Computed values

Within PBE, HfNi3Ga2 in P-3m1 is found to have a formation energy per atom of -0.45 eV per atom.

BBiNiO4 in No. 62 was studied in r²SCAN+U, where its shear modulus G equals 31 GPa and its Young's modulus E equals 86 GPa.

Ca2GePd4Sb in No. 31 was studied in r2SCAN, where its magnetic moment per atom equals 0.00 Bohr magnetons per atom.

As5Ni4Se3 in No. 146 was studied in r2SCAN, where its shear modulus G equals 67 GPa and its Young's modulus E equals 168 GPa.

F10Si3 in No. 8 was studied in r²SCAN+D4, where its crystallographic density D_x equals 2.37 g/cm3 and its ΔE vs. competing phases equals 43 meV/atom.

Co2CsO4 in No. 82 was studied in HSE06, where its computed smallest direct band-gap energy E_g,dir equals 2.92 eV, its crystallographic density D_x equals 3.86 g/cm3 and its ΔE vs. competing phases equals 93 meV/atom.

Within PBE, KMg4Bi3 in Cmcm is found to have a magnetic moment per atom of 0.00 Bohr magnetons per atom.

Experimentally, RbFeF4 (Pbcm) has a volume of 15.10 Å³/atom (diffraction). RbFeF4 (rubidium tetrafluoroferrate(III)) in No. 187 was studied in r²SCAN+U, where its atomic volume equals 24.9 Å^3/atom.